Benchmark for BaMg2V2O8 (I41/acd)

Volume: calculated: r²SCAN+U 12.53 Å³/atom; r2SCAN 12.53 Å³/atom | lab: 12.55 Å³/atom (diffraction)